Computed values

trigonal Cu2Al3(10-10) surface [P-3m1] (14.4 Å slab) was studied in PBEsol, where its theoretical Eg equals 0.00 eV.
Experiment gives SiC (F-43m) a formation enthalpy of -65.3 kJ/mol (β, cubic, 298 K). 3C-silicon carbide [F-43m] was studied in r2SCAN (remark: doubtful: it includes the strain energy of another functional's geometry), where its formation energy from the elements equals -0.36 eV per atom.
A neutral boron interstitial defect in monoclinic PdCrO2 [C2/m] (32-atom simulation cell) was studied in LDA (remark: doubtful: the average over energy may be far from the value at the Fermi level itself, and can even change the other way), where its average DOS within approximately ±0.4 eV of the Fermi level equals 0.361 states/eV per atom.
In experiments on bulk GaAs (zincblende, F-43m), the band gap is 1.42 eV (300 K, spectroscopic ellipsometry). The (110) surface of zinc-blende GaAs [F-43m] (10.0 Å film) was studied in HSE06@PBE, where its theoretical Eg equals 1.31 eV.
Within PET-OMat-S+D3(BJ) (machine-learned potential), neutral interstitial tin in monoclinic HfSn3S8 [Cm] (24-site supercell, all Δμ = 0 relative to the elemental phases) is found to have a defect formation enthalpy ΔHf of 0.09 eV.
In the lab, ZnS0.5Te0.5 (alloy) shows a band gap of 2.36 eV. Within LDA, Zn2STe [P-4m2] is found to have a theoretical Eg of 0.80 eV.
Within PBEsol, a sheet of AlBN2 is found to have an electron affinity of 1.98 eV.
Within PBE+D3(BJ), an iron substitutional on niobium in trigonal NbWS2Se2 [P3m1] (1 in every 4 substituted) is found to have a substitution energy E_sub of 1.35 eV.
Neutral interstitial silicon in monoclinic SnSi3O8 [C2] (24-atom simulation cell) was studied in PBEsol, where its maximum host-atom displacement Δr_max equals 1.431 Å.
Within LAK, Mo4S3Te5 [Pm] is found to have a theoretical maximum bandgap in the neighbourhood of the Fermi energy of 0.697 eV and a theoretical energy of the lowest unoccupied state relative to the highest occupied state of 0.697 eV.
Within rSCAN, rhombohedral MnCoSn2O6 [R3] (remark: not the ground state; doubtful: it includes the strain energy of another functional's geometry) is found to have a formation energy from the elements of -1.76 eV per atom.
Within rev-vdW-DF2, a (010) film of NiTi (about 10 Å thick, with Co for the outermost Ni) is found to have a workfunction of 4.44 eV.
Within PBEsol, cubic TiRuAgAl(110) surface [F-43m] (6.6 Å slab) (remark: doubtful: it includes the strain energy of another functional's geometry) is found to have a γ_surf of 1.77 J/m^2.
A neutral titanium-on-aluminum antisite in orthorhombic Ti2CuAl [Pmmm] (32-atom simulation cell) was studied in PBE, where its average DOS within approximately ±0.4 eV of the Fermi level equals 0.975 states/eV per atom.
Within LDA, rhombohedral MoSTe [R3m] is found to have a formation energy from the elements of -0.66 eV per atom.
The (100) surface of Sc5InN6 [C2/m] (9.6 Å film) was studied in HSE03, where its theoretical direct band gap equals 1.525 eV.